Simulation summary

Calculations on CuNCO (P2₁/m) (+1.5% biaxial strain in the (001) plane) with r²SCAN+D3(BJ) yield an average volume per atom of 13.0 A^3/atom.
Calculations on B1 CdO (-0.8% biaxial strain in the (001) plane) with DFT (PBEsol) yield an average volume per atom of 12.9 A^3/atom. Measurements on unstrained CdO (Fm-3m) find a volume of 12.94 Å³/atom (diffraction).